Formula & Symmetry & System & Theory & Remark & Result & observed \\
\hline
cubic GaPdYMg & #216 & - & r²SCAN+D3(BJ) & - & formation energy -0.68 eV per atom & - \\
orthorhombic Hf3SnO8 & #71 & - & HSE06 & - & calculated band gap Eg 4.47 eV & - \\
trigonal GaCs2AgF6 & #164 & keeping the AgTl2GaF6 lattice & ωB97X & - & calculated lowest direct band-gap energy E_dir 10.36 eV & - \\
monoclinic HgZn2AsI3 & #6 & biaxially strained by +2.4% in the (010) plane, cell otherwise fixed & r2SCAN & without LO-TO splitting & top zone-centre optical mode 251 1/cm & - \\
CdAl3N & Pm-3m & - & MACE-MPA-0 (machine-learned potential) & without LO-TO splitting & top zone-centre optical mode 660 1/cm & - \\
In5P2Sb3 & I-4m2 & - & PET-OMat-S+D3(BJ) (machine-learned potential) & - & average volume per atom 31.1 Å³ per atom & - \\
tetragonal WCrV & #107 & - & HSE06 & - & formation energy 0.24 eV per atom & - \\
rhombohedral ZnGePAs & #160 & at a pressure of 1 GPa & LDA & - & lowest zone-center optical phonon frequency (negative if imaginary) 65.43 1/cm & - \\
orthorhombic Ta2O5 (tantalum pentoxide) & #65 & at a pressure of 9 GPa & SevenNet-0 (machine-learned potential) & - & average volume per atom 13.6 Å³ per atom & Ta2O5 (Pmmm) at ambient pressure: volume = 12.73 Å³/atom (diffraction) \\
cubic CrYF6 & #225 & - & PBEsol & - & average volume per atom 16.7 Å³ per atom & - \\
ScNb2Zn6 & P6/mmm & - & PBEsol & doubtful: differences from other cells or methods may come from unequal k-meshes, smearings or other settings & phonon resistivity ρph perpendicular to c at room temperature 74.81 micro-ohm cm; phonon contribution to the c-axis resistivity at room temperature 48.87 micro-ohm cm; λ 0.678; mean free path le of conduction electrons at room temperature 2.834 nm & - \\
tetragonal Nb2Ti2N3 & #139 & - & PBEsol & - & average volume per atom 11.1 Å³ per atom & - \\
Zr4NiSn & I422 & on the lattice of Zr4NiGe & PBEsol & - & bulk resistivity at room temperature 97.7 micro-ohm cm & - \\
monoclinic AlWO4 & #12 & (001)-plane biaxial strain: -1% & PBEsol & - & calculated band gap Eg 1.06 eV & - \\
rhombohedral NbS2 (niobium disulfide) & #166 & biaxially strained by -1.5% in the (0001) plane, cell otherwise fixed & r²SCAN+D3(BJ) & - & mean nearest-neighbour (NN) spacing 2.463 Å; minimum first-shell distance around Nb 2.463 Å; first-shell Nb bond distance (max.) 2.463 Å & - \\
rhombohedral FeNaO3 & #148 & - & PBEsol & - & average volume per atom 10.9 Å³ per atom & - \\